DFT results

crystal & symmetry & observed & theory & volume [Å³ per atom] \\
\hline
hexagonal PtPb & - & volume 21.49 Å³/atom (diffraction) & SCAN & 22 \\
BN & F-43m & volume 5.91 Å³/atom (diffraction) & vdW-DF-cx & 6 \\
cubic perovskite KMnF$_3$ & - & volume 14.66 Å³/atom (190 K, diffraction) & r²SCAN & 15 \\
full-Heusler Ni$_2$ZrSn & - & volume 15.38 Å³/atom (diffraction) & optB88-vdW & 16 \\
Sr$_2$Si$_5$N$_8$ & Pmn2$_1$, No. 31 & - & revPBE+D3 & 12 \\
B2 RuGa & Pm$\bar{3}$m, No. 221 & volume 13.64 Å³/atom (diffraction) & r2SCAN+rVV10 & 13 \\
RbTbSe$_2$ & R$\bar{3}$m, No. 166 & volume 30.37 Å³/atom (153 K, diffraction) & revPBE+D3 & 30 \\
PrFe$_4$P$_{12}$ & Im$\bar{3}$, No. 204 & volume 14.03 Å³/atom (diffraction) & OFR2 & 14 \\
CsCl-type TmCd & Pm-3m & volume 24.21 Å³/atom (diffraction) & LDA & 23 \\
BiPS$_4$ & Ibca, No. 73 & volume 24.13 Å³/atom (diffraction) & OFR2 & 24 \\
antifluorite Na$_2$Se & Fm$\bar{3}$m, No. 225 & volume 26.31 Å³/atom (diffraction) & rev-vdW-DF2 & 26 \\
zabuyelite (Li$_2$CO$_3$) & C2/c, No. 15 & volume 9.74 Å³/atom (diffraction) & rVV10 & 10 \\
Mo$_5$Ge$_3$ & P6$_3$/mcm, No. 193 & - & optB88-vdW & 15 \\
K$_3$GdF$_6$ & P2$_1$/c, No. 14 & - & vdW-DF3-opt2 & 19 \\
rock-salt LaSe & - & volume 27.60 Å³/atom (diffraction) & PBE & 28 \\
CsSmCdSe$_3$ & Cmcm, No. 63 & volume 31.66 Å³/atom (153 K, diffraction) & r²SCAN & 33 \\
ScAu$_2$ & I4/mmm, No. 139 & - & B3LYP & 19 \\
chalcopyrite CuAlS$_2$ & - & volume 18.38 Å³/atom (diffraction) & LDA & 18 \\
GdSi & Pnma, No. 62 & volume 22.12 Å³/atom (diffraction) & PBEsol & 22 \\
brucite Mg(OH)$_2$ & - & volume 8.20 Å³/atom (diffraction) & r2SCAN0 & 8 \\
zinc-blende HgSe & F$\bar{4}$3m, No. 216 & volume 28.15 Å³/atom (diffraction) & PBE0 & 29 \\
antifluorite Li2Se & Fm-3m & volume 18.05 Å³/atom (diffraction) & PBEsol & 18 \\
orthorhombic GeS & Pnma & volume 20.54 Å³/atom (diffraction) & AM05 & 20 \\
monoclinic Ba$_2$TiO$_4$ & - & volume 17.61 Å³/atom (diffraction) & revTPSS & 18 \\
wolframite-type MgMoO$_4$ & P2/c, No. 13 & MgMoO4 (C2/m): volume 13.23 Å³/atom (293 K, diffraction) & r2SCAN+rVV10 & 11 \\
Mn$_3$Si & Fm$\bar{3}$m, No. 225 & volume 11.71 Å³/atom (diffraction) & PBEsol & 11 \\
perovskite SmScO$_3$ & - & volume 12.70 Å³/atom (diffraction) & r2SCAN+D4 & 13 \\
CeRh$_3$ & Pm$\bar{3}$m, No. 221 & volume 16.28 Å³/atom (diffraction) & r2SCAN+rVV10 & 16 \\
PtCu$_3$ & Pm$\bar{3}$m, No. 221 & - & HSE06 & 13 \\
K4Si23 & Pm-3n & volume 20.24 Å³/atom (diffraction) & r²SCAN & 20 \\
Mn5Si3-type Ti$_5$Si$_3$ & - & volume 15.57 Å³/atom (diffraction) & MS2 & 15 \\
Na$_2$SiO$_3$ & Cmc2$_1$, No. 36 & volume 12.58 Å³/atom (diffraction) & vdW-DF3-opt2 & 13 \\